Computed values

We ran MACE-MPA-0 (machine-learned potential) on SrTi<sub>3</sub>O<sub>6</sub> (space group P4/mmm, No. 123) and found that its G<sub>Hill</sub> is 26.80 GPa, its polycrystalline Young's modulus (Hill) is 76.56 GPa, its elastic constant C<sub>11</sub> is 292.9 GPa, its elastic constant C<sub>12</sub> is 147.7 GPa, its elastic constant C<sub>13</sub> is 105.5 GPa and its elastic constant C<sub>33</sub> is 303.6 GPa. We ran Tersoff (force field) on wurtzite gallium arsenide (space group P6<sub>3</sub>mc, No. 186) ((0001) biaxial strain, ε = -2.4%) (remark: without LO-TO splitting) and found that its ω<sub>max</sub>(Γ) is 363 cm-1. Measurements on GaAs (P63mc) find a highest zone-centre phonon of 267 cm⁻¹ (nanostructure, Raman scattering at room temperature). We ran RPBE on Sc<sub>5</sub>In<sub>2</sub>N<sub>7</sub> (space group C2/m, No. 12) (C2/m configuration, 38% heteroatomic pairs) and found that its calculated smallest valence-to-conduction band gap at the same k-point is 1.293 eV. When InGaAl2S6 (space group R3) is calculated with DFT-PBE, the volumetric mass density is 3.745 g cm⁻³, the mean nearest-neighbor separation is 2.427 angstrom, the a-axis length is 6.261 angstrom, the c-axis lattice parameter is 16.88 angstrom and the mean distance between the sulfur site and the 4 closest atoms is 2.506 angstrom. When a sheet of Sb2STe2 (+1.5% biaxial strain in its plane) is calculated with r2SCAN+D3(BJ) (remark: doubtful), the electron affinity is 4.2 eV. When TaVS8 (space group P422) is calculated with DFT-PBE, the heat of formation is -0.5 eV atom⁻¹. When Fe<sub>2</sub>CO (space group R-3m, No. 166) is calculated with PET-OMat-S (machine-learned potential), the elastic constant C<sub>44</sub> is 10.89 GPa, the Poisson's ratio (Hill) is 0.420, the polycrystalline longitudinal elastic wave velocity v<sub>l</sub> is 4.756 km/s, the shear sound speed (polycrystalline) is 1.766 km/s and the θ<sub>D</sub> from the mean sound velocity is 274.5 K. When CdS (space group F-43m) (on the lattice of CdSe) is calculated with DFT-HSE06, the calculated smallest valence-to-conduction band gap at the same k-point is 1.379 eV. As measured, unstrained CdS (hexagonal, P63mc) has a band gap of 2.42 eV. We ran DFT (LDA) on SrNbO<sub>2</sub>S (space group P4/mmm, No. 123) and found that its heat of formation is -2.6 eV atom⁻¹. We ran PBE+D3(BJ) on γ-gallium selenide and found that its atomic volume is 24 Å3/atom. In the lab, GaSe (P63/mmc) shows a volume of 24.13 Å³/atom (diffraction). When Ni<sub>4</sub>TiSnO<sub>8</sub> (space group F-43m, No. 216) is calculated with RPBE (remark: not the ground state; doubtful: it includes the strain energy of another functional's geometry), the heat of formation is -1.2 eV atom⁻¹. We ran DFT (LDA) on HfVO<sub>4</sub> (space group Pmn2<sub>1</sub>, No. 31) (remark: doubtful) and found that its calculated band-gap energy is 0.0 eV. We ran DFT-r2SCAN on ordered AlP<sub>0.5</sub>Sb<sub>0.5</sub> (space group P3m1, No. 156) and found that its wavenumber of the lowest-lying optical phonon at the Brillouin zone centre (negative if imaginary) is 76.17 cm-1. When zinc telluride (space group P6<sub>4</sub>22, No. 181) is calculated with PET-OMat-S (machine-learned potential), the bulk modulus B is 47 GPa. Experiment gives ZnTe (zincblende, F-43m) a bulk modulus of 52.8 GPa (low-temperature limit). We ran B3LYP on Na2PdI6 (space group Fm-3m) and found that its calculated band-gap energy is 0.0 eV. We ran GW (G0W0@LDA) on ZrPtSi (space group F-43m, No. 216) ((001) biaxial strain, ε = -0.5%) and found that its calculated smallest valence-to-conduction band gap at the same k-point is 2.482 eV. We ran PET-OMat-S (machine-learned potential) on VPtPd<sub>2</sub>Si<sub>4</sub> (space group Pm, No. 6) and found that its G<sub>Hill</sub> is 57.05 GPa, its polycrystalline Young's modulus (Hill) is 151.9 GPa, its Poisson's ratio (Hill) is 0.332, its polycrystalline longitudinal elastic wave velocity v<sub>l</sub> is 5.313 km/s, its shear sound speed (polycrystalline) is 2.667 km/s and its θ<sub>D</sub> from the mean sound velocity is 362.9 K. When alpha-aluminum fluoride (space group R-3c, No. 167) is calculated with mBJ, the effective mass of electrons is 0.62 mₑ. We ran DFT-PBE on Au5Ag (space group P2/m) (-1.2% biaxial strain in the (001) plane) and found that its atomic volume is 18 Å3/atom. We ran DFT-PBEsol on Sn<sub>3</sub>Se<sub>2</sub>Te (space group P-3m1, No. 164) ((0001) biaxial strain, ε = +1.5%) and found that its lattice strain perpendicular to the (0001) planes is -1.685 %. We ran DFT-PBEsol on B3 magnesium telluride and found that its G<sub>Hill</sub> is 11.65 GPa, its polycrystalline Young's modulus (Hill) is 31.59 GPa, its elastic constant C<sub>11</sub> is 45.72 GPa, its elastic constant C<sub>12</sub> is 31.81 GPa and its elastic constant C<sub>44</sub> is 16.47 GPa. When GeSi<sub>2</sub>O<sub>6</sub> (space group C222, No. 21) ((100) biaxial strain, ε = +1%) is calculated with HSE06@PBE, the calculated smallest valence-to-conduction band gap at the same k-point is 6.292 eV. We ran DFT-r2SCAN on Li<sub>3</sub>ScF<sub>2</sub>Cl<sub>4</sub> (space group I4/mmm, No. 139) and found that its calculated smallest valence-to-conduction band gap at the same k-point is 4.846 eV. We ran DFT-PBE on Fe<sub>3</sub>AlO<sub>6</sub> (space group R3, No. 146) (+1.6% [0001] uniaxial strain, lateral dimensions fixed) and found that its hole effective mass (harmonic mean over directions) is 1.358 mₑ, its maximum spin magnetic moment on a single atom is 3.781 μ_B, its elastic strain energy is 2.000 meV per atom and its uniaxial stress σ (positive in tension) is 4.500 GPa.